Simulation summary

GFN1-xTB (tight binding) gives Nb10Mo (C2/m) (at 6 gigapascals) an average volume per atom of 17.9 A^3/atom.
r2SCAN-L gives ZrNbC (P-3m1) an average volume per atom of 15.6 A^3/atom.
MACE-MPA-0+D3(BJ) (machine-learned potential) gives Sn2PtS3Se3 (P3m1) ((0001) plane strained biaxially by -0.8%) an average volume per atom of 22.5 A^3/atom.
DFT (PBEsol) predicts that Mo2Zn2C (P6_3/mmc) has an average volume per atom of 14.2 A^3/atom.
r2SCAN meta-GGA predicts that ordered Ge0.8Sn0.2Se0.4Te0.6 (R3m) has an average volume per atom of 27.0 A^3/atom.
r2SCAN meta-GGA gives MgZr4Co5 (P4/mmm) (remark: doubtful) an average volume per atom of 16.1 A^3/atom.
PBEsol+D3 predicts that MgIn2Se4 (I422) (at 4 gigapascals) has an average volume per atom of 22.9 A^3/atom.
r2SCAN meta-GGA predicts that Y2Mo2O7 (Fd-3m) (under uniaxial strain of +1.6% in the [001] direction) has an average volume per atom of 12.4 A^3/atom. Experimentally, unstrained Y2Mo2O7 (Fd-3m) has a volume of 12.17 Å³/atom (diffraction).